Computed values

monoclinic CdHg2ZnTe2S2 (No. 8) by DFT-r2SCAN → crystal density 6.530 g/cm^3, nearest-neighbor distance averaged over all atoms 2.540 angstrom, unit cell dimension a 14.49 angstrom, lattice constant b 4.300 angstrom, unit-cell edge length c 7.458 angstrom, lattice angle β of the conventional cell 100.6 deg
Ga2SiO5 (Cmcm) by DFT-HSE06 → crystal density 5.144 g/cm^3, nearest-neighbor distance averaged over all atoms 1.803 angstrom, unit cell dimension a 3.551 angstrom, lattice constant b 9.657 angstrom, unit-cell edge length c 9.320 angstrom, mean bond length between the Si site and its 6 nearest neighbours 1.794 angstrom
rhombohedral Sc2MgO4 (No. 160) by DFT-HSE06 → crystal density 3.470 g/cm^3, nearest-neighbor distance averaged over all atoms 2.018 angstrom, unit cell dimension a 3.390 angstrom, unit-cell edge length c 25.71 angstrom, mean bond length between the Mg site and its 4 nearest neighbours 2.001 angstrom
rhombohedral BaMg3C4N8 (No. 166) by DFT-HSE06 → crystal density 2.959 g/cm^3, nearest-neighbor distance averaged over all atoms 1.507 angstrom, unit cell dimension a 7.118 angstrom, unit-cell edge length c 14.21 angstrom, average distance from Mg to its 6 nearest neighbors 2.287 angstrom, average distance from Ba to its 6 nearest neighbors 2.634 angstrom
cubic Rb2KRhF6 (No. 225) by DFT-HSE06 → crystal density 3.920 g/cm^3, nearest-neighbor distance averaged over all atoms 2.272 angstrom, unit cell dimension a 8.977 angstrom, mean bond length between the K site and its 6 nearest neighbours 2.512 angstrom [experiment: density = 4.01 g/cm³ (elpasolite, powder), a = 8.876 Å (diffraction)]
trigonal ZrMoGeS6 (No. 156) by r2SCAN+rVV10 → crystal density 4.186 g/cm^3, nearest-neighbor distance averaged over all atoms 2.465 angstrom, unit cell dimension a 3.451 angstrom, unit-cell edge length c 17.40 angstrom, mean bond length between the Mo site and its 6 nearest neighbours 2.456 angstrom
orthorhombic Sc2MoN4 (No. 70) by DFT-HSE06 → crystal density 4.505 g/cm^3, nearest-neighbor distance averaged over all atoms 1.921 angstrom, unit cell dimension a 6.235 angstrom, lattice constant b 9.943 angstrom, unit-cell edge length c 11.51 angstrom, average distance from Mo to its 4 nearest neighbors 1.834 angstrom
trigonal ordered ZrSe1.5Te0.5 (No. 156) by r2SCAN+D3(BJ) → crystal density 5.640 g/cm^3, nearest-neighbor distance averaged over all atoms 2.723 angstrom, unit cell dimension a 3.830 angstrom, unit-cell edge length c 12.68 angstrom, mean bond length between the Zr site and its 6 nearest neighbours 2.743 angstrom
cubic ScZn3 (No. 221) by DFT-r2SCAN → crystal density 6.095 g/cm^3, nearest-neighbor distance averaged over all atoms 2.853 angstrom, unit cell dimension a 4.035 angstrom, mean bond length between the Sc site and its 12 nearest neighbours 2.853 angstrom
Ta5C2Ge2Sn (R3m) by DFT-r2SCAN → crystal density 11.07 g/cm^3, nearest-neighbor distance averaged over all atoms 2.302 angstrom, unit cell dimension a 3.176 angstrom, unit-cell edge length c 61.47 angstrom, mean first-shell distance at the Ta site 2.332 angstrom
kesterite Ag2ZnSiS4 by DFT-r2SCAN → crystal density 4.371 g/cm^3, nearest-neighbor distance averaged over all atoms 2.268 angstrom, unit cell dimension a 5.706 angstrom, unit-cell edge length c 10.21 angstrom, average distance from S to its 4 nearest neighbors 2.399 angstrom [experiment: Ag2ZnSiS4 (monoclinic, Pc): density = 4.366 g/cm³ (calculated from X-ray cell)]
Ru2Si (P-62m) by DFT-r2SCAN → crystal density 9.525 g/cm^3, nearest-neighbor distance averaged over all atoms 2.359 angstrom, unit cell dimension a 6.047 angstrom, unit-cell edge length c 3.802 angstrom, mean first-shell distance at the Ru site 2.695 angstrom [experiment: Ru2Si (orthorhombic, Pnma): density = 9.75 g/cm³]